According to PBEsol, FeRhPdMn (I-4m2) (at 9 GPa) has a magnetic moment of 0.01 μ_B/atom. At the PBEsol level, RbKCu4Cl4I2 (Pm) (+4.5% biaxial strain in the (100) plane) shows an E(ε) − E(0) of 4.510 meV/atom and a mean in-plane stress (negative in compression) of 0.596 GPa. According to vdW-DF3-opt1, CH3N3O2S (P-1) has a calculated electronic band gap of 4.25 eV. At the LDA (VWN) level, WNi7 (Fm-3m) (+0.8% uniaxial strain along [111]) shows an electronic density of states near the Fermi level (within about 0.2 eV) of 1.144 states/eV per atom. At the r2SCAN level, ZrTi6Sn4 (R-3m) (+2% biaxial strain in the (0001) plane, other dimensions held) shows an electronic density of states near the Fermi level (within about 0.4 eV) of 1.027 states/eV per atom, an E(ε) − E(0) of 11.73 meV/atom and a mean in-plane stress (negative in compression) of 4.863 GPa. According to HSE12s, AsIn2AlO6 (R3) has a calculated minimum direct band gap of 4.140 eV. At the HSE06 level, Bi2TeO6 (Cmce) shows a threshold energy for strong absorption (10 per micrometer) of 3.657 eV, a R at 589 nm of 17.73 %, a RI at 589 nm of 2.454, an optical extinction coefficient at a wavelength of 589 nm of 0.000, a RI at 193 nm of 2.705 and an optical extinction coefficient at a wavelength of 193 nm of 1.250. According to r²SCAN+D3(BJ), HfVSn2S8 (P3m1) (no spin) has an electronic density of states near the Fermi level (within about 0.4 eV) of 0.339 states/eV per atom. According to r2SCAN, Hf2Ti2Si3 (C2/m) has a ⟨d⟩ from the Si site to its 6 NNs of 2.595 Å. According to HSE06, Li2HfF6 (P312) has a calculated electronic band gap of 9.62 eV. At the HSE06 level, Cs3NbO4 (I-42m) shows a calculated minimum direct band gap of 4.680 eV, a Hill shear modulus of 7.56 GPa, a VRH-averaged elastic modulus E of 20.72 GPa, an elastic stiffness c11 of 36.30 GPa, an elastic stiffness c12 of 19.95 GPa and an elastic stiffness c13 of 23.30 GPa. According to rVV10, C19Cr2Fe3O19Sb2 (P-1) (remark: doubtful: the cell isn't fully relaxed) has a cell volume per atom of 15.7 Å³/atom. Experimentally, C19Cr2Fe3O19Sb2 (P-1) has a volume of 16.67 Å³/atom (293 K, diffraction). At the HSE06 level, In2Al2BP5 (Cm) (+2.4% biaxial strain in the (010) plane, other dimensions held) shows a calculated electronic band gap of 1.53 eV. At the r2SCAN level, Pt3Al5 (Cmmm) (on the lattice of Pt3Cu5) shows a calculated electronic band gap of 0.00 eV. At the MACE-MPA-0 (machine-learned potential) level, Mn5InAl4 (P4/mmm) shows an incompressibility of 124 GPa. At the MACE-MPA-0 (machine-learned potential) level, Ir2Pt3Ni2 (R3m) shows an elastic stiffness c44 of 78.96 GPa, a Poisson's ratio (Voigt–Reuss–Hill average) of 0.333, a longitudinal sound speed in the polycrystalline material of 4.703 km s⁻¹, a transverse sound velocity vt of the polycrystalline aggregate of 2.355 km s⁻¹ and a Debye temperature derived from elastic moduli of 325.2 K. According to r²SCAN+D3(BJ), BiI2 (C2/m) has a Hill shear modulus of 6.47 GPa, a VRH-averaged elastic modulus E of 16.66 GPa and a Poisson's ratio (Voigt–Reuss–Hill average) of 0.287. According to evGW0@r²SCAN, 2H-YCuO2 (P63/mmc) (-1.2% biaxial strain in the (10-10) plane) has a calculated electronic band gap of 3.76 eV. As measured, unstrained YCuO2 (phase not stated) has an optical gap of 3.5 eV. At the HSE06 level, CrRuFe2P4 (Pm) shows a magnetic moment of 0.52 μ_B/atom. At the PBEsol level, RbNaRhF6 (P312) shows a wavenumber of the lowest-lying optical phonon at the Brillouin zone centre (negative if imaginary) of 47.87 cm^-1. At the LDA level, MnPtCu2 (P4/mmm) shows a cell volume per atom of 12.5 Å³/atom. At the PBEsol level, RbReO4 (I41/a) (+3% biaxial strain in the (100) plane) shows an ε(0) of 5.7. According to r²SCAN+SOC, Zr4GaSi (I422) (at 6 GPa) has a cell volume per atom of 19.0 Å³/atom. According to PET-MAD-S 1.6 (machine-learned potential), Ca2AuN (Cmcm) has a cell volume per atom of 19.8 Å³/atom. Experiment gives Ca2AuN (Cmcm) a volume of 19.89 Å³/atom (diffraction). According to PBEsol, Ba2LaRuO6 (P-1) has a maximum local spin moment of 1.959 μ_B. In the lab, it shows an ordered moment of 1.96 μB (powder, for Ru, neutron diffraction). According to WC, BaZn2Bi2 (I4/mmm) (+1.5% uniaxial strain along [110]) has a calculated electronic band gap of 0.00 eV. At the r2SCAN level, YTiPt6 (P4/mmm) shows an electronic density of states near the Fermi level (within about 0.2 eV) of 0.460 states/eV per atom. At the r²SCAN+D3(BJ) level, NbMoWSSe5 (Cm) shows a shortest Se–neighbor distance in the first coordination shell of 2.524 Å and a longest Se–neighbour distance in the first coordination sphere of 2.590 Å. According to r2SCAN, Nb5Si3 (I4/mcm) (-3.6% biaxial strain in the (110) plane) has a cell volume per atom of 15.3 Å³/atom. Measurements on unstrained Nb5Si3 (I4/mcm) find a volume of 15.91 Å³/atom (diffraction). According to EAM (force field), Ti4PdCu (P4/mmm) (remark: doubtful: it relaxed to a cell whose proportions differ from the given one's by over 8%) has an elastic stiffness c44 of 78.11 GPa, a Poisson's ratio (Voigt–Reuss–Hill average) of 0.381, a longitudinal sound speed in the polycrystalline material of 5.168 km s⁻¹, a transverse sound velocity vt of the polycrystalline aggregate of 2.265 km s⁻¹ and a Debye temperature derived from elastic moduli of 299.4 K. According to PET-OMat-S (machine-learned potential), Pu3Al (P4mm) (+3.6% biaxial strain in the (001) plane) has an E(ε) − E(0) of 12.67 meV/atom and a mean in-plane stress (negative in compression) of 2.473 GPa. At the r²SCAN+D3(BJ) level, HfZr3Se12 (Cm) shows a calculated electronic band gap of 0.60 eV.